{"formula": "tantalum(V) nitride", "sg": "Imm2", "case": "(001) in-plane biaxial strain of -1.5%", "xc": "PET-OMAD-S+D3(BJ) (machine-learned potential)", "atomic volume [Å3/atom]": 10.9, "lab value": "unstrained Ta3N5 (Cmcm): volume 12.82 Å³/atom (diffraction)"}
{"formula": "Sc2InGaSe6", "sg": "R3", "case": "+2% biaxial strain in the (0001) plane", "xc": "hybrid DFT (HSE06)", "calculated E_g (direct) [eV]": 1.514}
{"formula": "InBP2", "sg": "P-4m2", "case": "(001) in-plane biaxial strain of +3%, no out-of-plane cell relaxation", "xc": "DFT (PBE)", "frequency of the lowest Γ-point optical mode (negative values denote imaginary frequencies) [cm-1]": 123.1}
{"formula": "Ag5In3O4", "sg": "C2/m", "xc": "DFT (r2SCAN)", "average DOS within approximately ±0.4 eV of the Fermi level [states/eV per atom]": 0.086}
{"formula": "ScInN2", "sg": "R-3m", "case": "-2.4% biaxial strain in the (0001) plane", "xc": "DFT (PBEsol)", "E(ε) − E(0) [meV per atom]": 19.89, "average in-plane stress (σ_xx + σ_yy)/2 (tensile > 0) [GPa]": -11.62}
{"formula": "YSc2In2N5", "sg": "Imm2", "xc": "DFT (PBEsol)", "electron band mass [m0]": 0.28}
{"formula": "AlYBN3", "sg": "P3m1", "xc": "DFT (r2SCAN)", "frequency of the lowest Γ-point optical mode (negative values denote imaginary frequencies) [cm-1]": -241.5}
{"formula": "delta-tungsten mononitride", "case": "at 8 GPa", "xc": "SevenNet-0 (machine-learned potential)", "atomic volume [Å3/atom]": 10.2, "lab value": "WN (P-6m2) at ambient pressure: volume 10.23 Å³/atom (diffraction)"}